First-principles data

compound, symmetry, case, method, remark, result, experiment
Cu2InGaO4, P-3m1, -, PBEsol, -, calculated band gap 0.32 eV, -
YFeNi4Se8, "F-43m, no. 216", 3 GPa, PBEsol, -, magnetization M 0.03 μB/atom, -
PtCuAsS2, Cmc21, -2.4% uniaxial strain along [010], r2SCAN, -, E_strained − E_unstrained 3.894 meV/atom; tension-positive uniaxial stress -2.992 GPa, -
L12 LuGa3, -, -, PBE, -, "c44 36.55 GPa; Voigt-Reuss-Hill Poisson ratio ν_VRH 0.273; polycrystalline longitudinal elastic wave velocity v_l 3.694 km s⁻¹; speed of sound (shear waves, polycrystal) 2.065 km s⁻¹; Debye temperature from elastic wave velocities 257.3 K", "Debye temperature = 232 K (cubic AuCu3-type, single crystal, calorimetric, specific heat)"
CaFe4Sb12, "Im-3, no. 204", -, PBE, -, formation energy per atom -0.16 eV per atom, -
Ca2MgF6, "P-3m1, no. 164", -, HSE06@PBE, -, calculated min. direct gap 8.911 eV, -
NaCu4Bi2, "R-3m, no. 166", -, PBE, -, V/N 20.7 Å^3/atom, -
Ga2B2N3As, "Pmm2, no. 25", -, PET-OMAD-S (machine-learned potential), doubtful: it includes the strain energy of another functional's geometry, formation energy per atom -0.33 eV per atom, -
Si2GeO6, "C2, no. 5", -1.5% (001) biaxial strain, PBE, -, calculated band gap 4.64 eV, -
Ti2SSe2Te, "P3m1, no. 156", -, rev-vdW-DF2, -, V/N 22.6 Å^3/atom, -
In5PAs4, "Cm, no. 8", -, r2SCAN, -, V/N 27.9 Å^3/atom, -
beta-InSe, P63/mmc, -, r²SCAN+D4, -, calculated min. direct gap 0.876 eV, "band gap = 1.27 eV (300 K, optical absorption)"
ScSbO4, "Cmmm, no. 65", "[001], [010] shear strain component = +1.8%", PBE, -, total (electronic + ionic) dielectric constant 15.2, -
CaAl2HfO6, P4/mmm, -, PBEsol, -, conduction-band effective mass 0.55 m₀, -
InGaPAs, "P-4m2, no. 115", -3.6% (110) biaxial strain, PET-OMat-S (machine-learned potential), without LO-TO splitting, highest-frequency Γ mode without LO–TO splitting 338 1/cm, -
NbSSe, -, sheet, PET-OMAD-S (machine-learned potential), without LO-TO splitting, highest-frequency Γ mode without LO–TO splitting 357 1/cm, -
In3Ag5O4, "C2/m, no. 12", -, PBE, -, formation energy per atom -0.25 eV per atom, -
C, Fd-3m, +2% biaxial strain in the (110) plane, PET-OMat-S+D3(BJ) (machine-learned potential), -, E_strained − E_unstrained 16.36 meV/atom; mean in-plane stress σ_∥ (positive = tensile) 22.38 GPa, -
CaMn2Sb2, "P-3m1, no. 164", -, r2SCAN, without LO-TO splitting, highest-frequency Γ mode without LO–TO splitting 214 1/cm, -
Ti3Ta3Al2C4, "P-3m1, no. 164", -, MS2, -, average DOS within approximately ±0.4 eV of the Fermi level 0.277 states/eV per atom, -
InSbSe2Te, -, 2D sheet, PET-OMat-S+D3(BJ) (machine-learned potential), -, minimum optical phonon frequency ω_min at the Γ point (imaginary modes negative) 28.72 1/cm, -
Zn5S3Te2, "C2, no. 5", uniaxially strained by +3% along [010], PBEsol, -, hole eff. mass (directional harmonic avg.) 0.292 m₀; E_strained − E_unstrained 3.297 meV/atom; tension-positive uniaxial stress 1.630 GPa, -
ScNaF4, "R-3m, no. 166", -, PBE, doubtful, hole eff. mass (directional harmonic avg.) 2.801 m₀, -
MgZn3O4, "P3m1, no. 156", uniaxially strained by -2% along [0001], rigid-ion Morse (force field), -, V/N 11.7 Å^3/atom, -
Fe2OSe, "Cmmm, no. 65", -, r2SCAN, -, magnetization M 0.00 μB/atom, -
cubic PbZrO3, "Pm-3m, no. 221", -, revTPSS, -, V/N 14.4 Å^3/atom, "PbZrO3 (Pbam): volume = 14.27 Å³/atom (100 K, diffraction)"
cubic SrTiO3, -, uniaxially strained by +1.6% along [111], PBEsol, without LO-TO splitting, highest-frequency Γ mode without LO–TO splitting 535 1/cm, "unstrained SrTiO3 (cubic perovskite, Pm-3m): highest zone-centre phonon = 544 cm⁻¹ (single crystal, 300 K, infrared ellipsometry)"
LaRu2As2, "I4/mmm, no. 139", -, WC, -, average DOS within approximately ±0.2 eV of the Fermi level 0.537 states/eV per atom, -
TiW, "Pmmn, no. 59", -, PBEsol, -, formation energy per atom 0.21 eV per atom, -
SiC, "R-3m, no. 166", -, PET-OMAD-S (machine-learned potential), -, "c44 110.3 GPa; Voigt-Reuss-Hill Poisson ratio ν_VRH 0.188; polycrystalline longitudinal elastic wave velocity v_l 11.45 km s⁻¹; speed of sound (shear waves, polycrystal) 7.093 km s⁻¹; Debye temperature from elastic wave velocities 1051 K", "SiC (P63mc): longitudinal speed of sound = 12.03 km/s (ceramic, pressureless sintered Regular Hexoloy, residual porosity, density 3.152 g/cm3, ultrasonic); SiC (phase not stated): Poisson's ratio = 0.19 (ceramic, sintered), transverse speed of sound = 7.57 km/s (typical polycrystalline ceramic, density 3.16 g/cm3), Debye temperature = 1200 K (298 K)"
Pb2SnNbO6, P4/mmm, -, SevenNet-l3i5 (machine-learned potential), without LO-TO splitting, highest-frequency Γ mode without LO–TO splitting 599 1/cm, -
VOs3B4, Cmcm, -, PBE, -, highest spin magnetic moment among all atomic sites 1.270 Bohr magnetons, -